How well do first-principles methods describe paraelectric Sn2P2Se6 (P21/c)?

Volume: calculated: HSE06+D3 23.93 Å³/atom | experiment: 25.23 Å³/atom (diffraction); 25.25 Å³/atom (diffraction)
Density: calculated: HSE06+D3 5.37 g/cm³ | experiment: 5.056 g/cm³ (single crystal, calculated from X-ray cell)
Band gap: calculated: HSE06+D3 1.51 eV | experiment: 1.73 eV (single crystal)